HfZr5N6 [C2/m]
functional: GGA-PBEsol
cell length a: 16.71 Å
lattice parameter b: 3.212 Å
lattice constant c: 5.559 Å
volumetric mass density: 8.480 g/cm3
mean nearest-neighbour (NN) spacing: 2.260 Å
∠(a, c) of the conventional cell: 109.4 degrees

delta-WN, uniaxially strained by +0.75% along [11-20]
functional: GGA-PBE
cell length a: 2.871 Å
lattice constant c: 2.895 Å
volumetric mass density: 15.83 g/cm3
mean nearest-neighbour (NN) spacing: 2.199 Å
shortest center-to-vertex distance in the W coordination polyhedron: 2.199 Å
maximum distance from W to its first-shell neighbors: 2.205 Å
experiment: unstrained WN (delta, hexagonal, P-6m2): a = 2.893, c = 2.826 Å; unstrained WN (hexagonal, P-6m2): density = 15940 kg/m³

perovskite KTaO3
functional: r²SCAN
effective mass of electrons: 0.42 m0
experiment: electron mass = 0.5 m_e (density-of-states, degenerate n-type, Schottky barrier tunnelling)

monoclinic gold chromium gallium oxide (AuCr2GaO4) [#12]
functional: GGA-PBEsol
remark: not the ground state
shortest center-to-vertex distance in the O coordination polyhedron: 1.950 Å
maximum distance from O to its first-shell neighbors: 2.127 Å

trigonal barium iodide (BaI2) [#164]
functional: r²SCAN
calculated bandgap: 3.84 eV

WMoRh3Al7 [P312]
functional: MACE-MPA-0 (machine-learned potential)
lowest optical-branch frequency at the BZ center (negative for an imaginary mode): 66.41 cm^-1

Fe3SO6 [R3]
functional: GGA-PBEsol
density of electronic states g(E) within roughly 0.2 eV on either side of the Fermi level: 0.727 states/eV per atom
DOS spin polarization near EF: -74.62 %
highest spin moment of any atom: 3.547 Bohr magnetons

orthorhombic beryllium cadmium oxide (Be3CdO4) [#38]
functional: GGA-PBEsol
remark: doubtful: it includes the strain energy of another functional's geometry
formation energy per atom: -2.13 eV atom⁻¹

orthorhombic CoAl7 intermetallic [#47], biaxial ε∥ = +1.5%, (001) plane
functional: MEAM (force field)
energy relative to the unstrained structure: 3.055 meV/atom
average of the two in-plane principal stresses (tension taken as positive): 2.126 GPa

triclinic Li2Co5Si4O14 [#2]
functional: r²SCAN
net magnetization: 0.12 μB/atom

trigonal K4SbTaO6 [#143]
functional: SevenNet-l3i5+D3(BJ) (machine-learned potential)
incompressibility: 43 GPa

Cu3Mn [Pmmm], -3% biaxial strain in the (001) plane
functional: GGA-PBEsol
mean atomic volume: 11.4 Å3/atom

monoclinic chromium platinum sulfide (CrPtS4) [#10], uniaxially strained by -1.5% along [001]
functional: rev-vdW-DF2
mean atomic volume: 17.4 Å3/atom

rhombohedral LiCa3MgB3N6 [#166], biaxial ε∥ = +2.4%, (0001) plane
functional: SevenNet-l3i5+D3(BJ) (machine-learned potential)
mean atomic volume: 12.0 Å3/atom

V [Im-3m]
functional: GGA-PBEsol
remark: doubtful
stiffness matrix element C11: 295.5 GPa
stiffness matrix element C12: 150.6 GPa
Hill-averaged Poisson ratio: 0.411
longitudinal sound speed in the polycrystalline material: 6.171 km s⁻¹
experiment: C11 = 230.98 GPa (single crystal, 300 K, adiabatic), C12 = 118.7 GPa (single crystal, 298 K, adiabatic), Poisson's ratio = 0.365 (bcc), longitudinal speed of sound = 5.93 km/s (polycrystal, 295 K, ultrasonic interferometry)

Ga5AlN3Sb3 [Pm], +2% biaxial strain in the (010) plane
functional: GGA-PBE
remark: doubtful
density of electronic states g(E) within roughly 0.4 eV on either side of the Fermi level: 0.148 states/eV per atom

hexagonal copper selenide (CuSe) [#186]
functional: PBE+D3(BJ)
formation energy per atom: -0.04 eV atom⁻¹
experiment: CuSe (α, P63/mmc): formation enthalpy = -39.5 kJ/mol, or -0.205 eV/atom (298.15 K, direct synthesis calorimetry)

rhombohedral zirconium tin sulfide (ZrSn3S8) [#166]
functional: r²SCAN
mean atomic volume: 23.8 Å3/atom

Hg2Cd3S4Se [R3m]
functional: PET-MAD-S 1.6 (machine-learned potential)
polycrystalline shear modulus in the Voigt-Reuss-Hill approximation: 13.67 GPa
E_Hill: 37.94 GPa
stiffness matrix element C11: 75.54 GPa
stiffness matrix element C12: 49.75 GPa
stiffness matrix element C13: 42.68 GPa
stiffness matrix element C33: 84.32 GPa

trigonal ordered HgS0.5Se0.5 [#156]
functional: PBEsol+D3(BJ)
mean atomic volume: 26.7 Å3/atom

SnAl2HfO6 [R3]
functional: GGA-PBEsol
effective mass of electrons: 0.78 m0

monoclinic ordered Sn0.2Ge0.8Se [#8], biaxial ε∥ = -3%, (001) plane
functional: DFT-LDA
energy relative to the unstrained structure: 13.36 meV/atom
average of the two in-plane principal stresses (tension taken as positive): -3.096 GPa

AlBNP [P-6m2], +2% biaxial strain in the (0001) plane, other dimensions held
functional: HSE06@PBE
calculated minimum direct band gap: 0.835 eV

hexagonal Pd3Au3Sn2 intermetallic [#187]
functional: GGA-PBEsol
formation energy per atom: -0.28 eV atom⁻¹